Simulation summary

formula, symmetry, theory, remark, energy of formation [eV per atom], experimental value
silver manganese silicide (Ag2MnSi), #225, PBE, -, 0.29, -
Heusler MnNi2Sn, -, PBEsol, -, -0.17, "formation enthalpy -119 kJ/mol (give or take 0.03, by high-temperature direct reaction calorimetry)"
gallium aluminum antimonide (Ga4AlSb5), #82, WC, doubtful: it includes the strain energy of another functional's geometry, -0.13, -
PbTe (lead telluride), #221, PBEsol, doubtful: it includes the strain energy of another functional's geometry, -0.17, PbTe (Fm-3m): formation enthalpy -69.1 kJ/mol